Calculations on hexagonal Ca₃ZnO₄ (P6₃mc, no. 186) with hybrid DFT (HSE06) yield a calculated minimum direct energy gap of 3.87 eV. With hybrid DFT (HSE06), we obtain for tetragonal beta-Bi₂O₃ a heat of formation of -1.10 eV per atom. Experimentally, Bi2O3 (monoclinic, P21/c) has a formation enthalpy of -574 kJ/mol, or -1.19 eV/atom (298 K). Calculations on the (211) surface of L12 TiZn3 (Pm-3m) with DFT (r2SCAN) yield an electron work function of 3.98 eV. Calculations on the cubic NaCd₃ (110) surface (Fm3̄m, no. 225) with r²SCAN+rVV10 yield a surface energy σ of 0.59 J m⁻². With DFT (r2SCAN), we obtain for orthorhombic CaPr₂BeO₅ (Pna2₁, no. 33) an elastic shear modulus of 77 GPa and a Young's modulus of 197 GPa. Calculations on Tb2Ni2In (Cmmm) with DFT (r2SCAN) yield a mean atomic volume of 20.3 Å^3/atom. With r²SCANh, we obtain for monoclinic Sr₂DyTaO₆ (P2₁/c, no. 14) (remark: 4f moments left out) a net spin moment of 0.00 μB per atom. With G0W0@r²SCAN, with spin-orbit coupling where it matters, at 300 K, we obtain for CsTeSe3 (P21/c) a G0W0 electron density-of-states effective mass of 1.07 mₑ. With strained cells' levels (r²SCAN, without spin-orbit coupling), we obtain for tetragonal CdIn₂GeN₄ (I4̄2m, no. 121) a hole deformation potential of 0.7 eV. Calculations on monoclinic Sr₂Cu₂ZrS₅ (C2/m, no. 12) with r²SCAN with independent particles and HSE06's gap, where absorption reaches 1 per μm (remark: by direct transitions alone, 0.26 eV above the indirect gap) yield a threshold energy hν for an absorption coefficient of 1 per micron of 1.13 eV. With hybrid DFT (HSE06), we obtain for tetragonal SrCu₂O₂ (I4₁/amd, no. 141) a calculated band gap of 3.12 eV. As measured, it has a band gap of 3.3 eV (298 K). Calculations on rhombohedral Ge₂TeSe (R3m, no. 160) (temperature: 900, bands: hse06, carriers: electrons, doping: 19) with AMSET without the carriers' screening of phonons (r²SCAN's bands fitted to HSE06's, with spin-orbit coupling) yield a Fröhlich scattering rate for electrons in the pristine material at 900 K of 58.0 per ps and an n-type Seebeck coefficient S (10¹⁹ cm⁻³, 900 K, AMSET) of -343 uV/K. Calculations on orthorhombic Zr₄InC₂ (Cmcm, no. 63) with DFT (r2SCAN) yield a net spin moment of 0.00 μB per atom. With phonons alone in r²SCAN, at 300 K, we obtain for monoclinic Sc₆N₅ (C2/m, no. 12) an electron λ_mfp (300 K, r2SCAN, any SOC correction applied) of 14.7 nm and an electron-phonon resistivity ρ_e-ph at room temperature of 18.74 μΩ·cm. Calculations on cubic NiSbSe (P2₁3, no. 198) with phonons alone in r²SCAN, at 300 K yield an electron mean free path λ at room temperature (r2SCAN) of 9.8 nm. With r²SCAN+rVV10, we obtain for trigonal MgZn₄Te₅ (P3m1, no. 156) a net spin moment of 0.00 μB per atom. Calculations on CuPt-ordered GaAlAs2 (R3m) with G0W0 with spin-orbit coupling yield a calculated band gap of 1.88 eV. With DFT (PBEsol), we obtain for tetragonal Sr₅Ge₂Bi (I4/mcm, no. 140) an elastic shear modulus of 23 GPa and a Young's modulus of 56 GPa. Calculations on monoclinic BeSiAsP (Cc, no. 9) with r²SCAN+rVV10 yield a r2SCAN-BTE phonon thermal conductivity at room temperature, maximised over all directions of 82.79 W/m·K. With r²SCAN+rVV10, we obtain for the (001) surface of P2H (C2/m) an ionization potential of 5.03 eV. Calculations on Na2Zr(OH)6 (R-3) with r²SCAN+rVV10 yield a net spin moment of 0.00 μB per atom. Calculations on monoclinic Y₃ONS₂ (C2/m, no. 12) with Boltzmann equation in r²SCAN yield a proportion of κ_L due to wave-like phonon tunnelling at room temperature (Boltzmann equation, r2SCAN) of 2.48 %, a κ_ph anisotropy ratio (max/min, 300 K, r2SCAN-BTE) of 2.14, a r2SCAN phonon thermal conductivity κ_ph in the direction of poorest heat conduction at room temperature of 5.21 W/m·K, an average phonon broadening relative to mode frequency at room temperature from the BTE with the r2SCAN functional of 1.07 % and an isotropic average of the lattice thermal conductivity tensor at room temperature (Boltzmann transport, r2SCAN meta-GGA) of 7.67 W/m·K. With DFT (r2SCAN), we obtain for cotunnite HfO2 (Pnma) a heat of formation of -3.69 eV per atom. When HfO2 (phase not stated) is measured, the formation enthalpy is -1118 kJ/mol (298 K). Calculations on MgAl₂O₄ spinel with r²SCAN+U yield a mean atomic volume of 9.4 Å^3/atom. As measured, it has a volume of 9.87 Å³/atom (diffraction). With DFT (r2SCAN), we obtain for the cubic Ho₆Tl₂C (111) surface (Fm3̄m, no. 225) a surface energy σ of 1.00 J m⁻². Calculations on hexagonal V₂AlN (P6₃/mmc, no. 194) with DFT (PBEsol) yield a density of 5.20 g/cm3, a ΔE vs. competing phases of 2 meV per atom and a DOS at the Fermi level of 0.61 per eV per atom. Calculations on chalcopyrite CdSnP₂ (I4̄2d, no. 122) with Boltzmann equation in r²SCAN+rVV10 yield a proportion of κ_L due to wave-like phonon tunnelling at room temperature (Boltzmann equation, r2SCAN) of 0.60 %, a κ_ph anisotropy ratio (max/min, 300 K, r2SCAN-BTE) of 1.02, a 300 K lattice thermal conductivity (LTC) in the lowest-κ direction from r2SCAN Boltzmann transport calculations of 16.73 W/m·K, an average phonon broadening relative to mode frequency at room temperature from the BTE with the r2SCAN functional of 0.48 % and an isotropic average of the lattice thermal conductivity tensor at room temperature (Boltzmann transport, r2SCAN meta-GGA) of 16.83 W/m·K. Experiment gives CdSnP2 (I-42d) a thermal conductivity of 14 W/(m K) (chalcopyrite, 300 K). Calculations on monoclinic Zn₂Ge₂AsP₃ (C2, no. 5) with DFT (r2SCAN) yield a density of 4.49 g/cm3, a ΔE vs. competing phases of 4 meV per atom and a cohesive energy (E_coh) of 3.24 eV per atom. With hybrid DFT (HSE06), we obtain for cubic La₂Pd₂O₇ (Fd3̄m, no. 227) a calculated minimum direct energy gap of 2.56 eV. Calculations on rhombohedral In₂Te (R3̄m, no. 166) with r²SCAN+rVV10 yield a mean atomic volume of 30.2 Å^3/atom. With the Boltzmann equation for a metal (on r²SCAN's electron-phonon coupling, with PBEsol's spin-orbit correction), we obtain for cubic Pt₇Cu (Fm3̄m, no. 225) an electron λ_mfp (300 K, r2SCAN, any SOC correction applied) of 5.3 nm, a phonon-limited electrical resistivity at room temperature (r2SCAN, including any spin-orbit correction) of 14.22 μΩ·cm, a r2SCAN resistivity of a square wire of width 8 nm at room temperature, including any spin-orbit correction of 22.4 μΩ·cm, a Drude relaxation time at room temperature of 9.2 fs, a resistivity anisotropy ρ_max/ρ_min (r2SCAN, with any spin-orbit correction) of 1.00 and a minimum over directions of the phonon-limited resistivity ρ at room temperature (r2SCAN, with SOC correction if any) of 14.22 μΩ·cm. With hybrid DFT (HSE06), we obtain for orthorhombic PbSc₂Se₄ (Pnma, no. 62) a heat of formation of -1.55 eV per atom.